RuCu2O5 (I4mm), (001)-plane biaxial strain: -2.4%
functional: rev-vdW-DF2
mean atomic volume: 16.4 Å^3/atom

Ba2YInAg2S2Se4 (C2/m)
functional: HSE06
mean atomic volume: 25.7 Å^3/atom

Cr2B3 (Cmcm)
functional: SevenNet-l3i5 (machine-learned potential)
mean atomic volume: 7.9 Å^3/atom
measured: volume = 8.10 Å³/atom (diffraction)

C6H4BCl3N2Se (C2/m), pressurized to 3 GPa
functional: r2SCAN+D3(BJ)
mean atomic volume: 12.2 Å^3/atom
measured: C6H4BCl3N2Se (C2/m) at ambient pressure: volume = 14.43 Å³/atom (296 K, diffraction)